Calculated properties

Measurements on unstrained Ti3O5 (C2/m) find a volume of 10.93 Å³/atom (diffraction). According to r2SCAN, trititanium pentoxide [C2/m, #12] (-1% biaxial strain in the (100) plane) has a V/N of 10.8 Å3/atom.
According to PBEsol, AgPb3 [I4/mmm, #139] (+1.5% biaxial strain in the (100) plane) has a V/N of 26.6 Å3/atom.
When unstrained MgTe (P63mc) is measured, the volume is 32.42 Å³/atom (diffraction). According to PBEsol, wurtzite magnesium telluride (-1.2% biaxial strain in the (0001) plane) has a V/N of 33.0 Å3/atom.
At the r2SCAN+D3(BJ) level, B2NP [Amm2, #38] shows a V/N of 12.5 Å3/atom.
According to PBEsol, TiW [P21/m] (+0.5% biaxial strain in the (001) plane) has a V/N of 15.8 Å3/atom.
Experimentally, Ge (Fd-3m) has a volume of 22.63 Å³/atom (diffraction). According to SevenNet-0 (machine-learned potential), germanium has a V/N of 23.8 Å3/atom.
At the PET-MAD-S 1.6 (machine-learned potential) level, ZnSn5Se6 [Cmm2] shows a V/N of 27.4 Å3/atom.
At the revPBE+D3 level, ordered Mg0.5Zn0.5O [R3m, #160] shows a V/N of 12.4 Å3/atom.
Experimentally, ZrO2 (P21/c) has a volume of 11.74 Å³/atom (diffraction). According to rigid-ion Morse (force field), monoclinic zirconia has a V/N of 11.8 Å3/atom.
According to PET-OMat-S (machine-learned potential), Fe2CoPd2Ni [Amm2, #38] (-1.5% uniaxial strain along [010]) has a V/N of 12.8 Å3/atom.
At the PET-OMAD-S (machine-learned potential) level, ordered Si2.5Ge0.5N4 [Pm, #6] shows a V/N of 10.8 Å3/atom.
According to PET-OMat-S (machine-learned potential), Be3MnAu3Hg [R3, #146] (+1.5% biaxial strain in the (0001) plane) has a V/N of 14.9 Å3/atom.
According to PBEsol, La4LuSc3O12 [P-1, #2] (-1% uniaxial strain along [001]) has a V/N of 13.4 Å3/atom.
At the PBE level, CoNiAl2 [P4/mmm, #123] shows a V/N of 11.9 Å3/atom.
At the MACE-MPA-0 (machine-learned potential) level, Fe3Ni2 [Fmmm, #69] (+0.5% biaxial strain in the (001) plane) shows a V/N of 11.7 Å3/atom.
At the PBE level, PbCaSn2O6 [P4/mmm, #123] shows a V/N of 13.7 Å3/atom.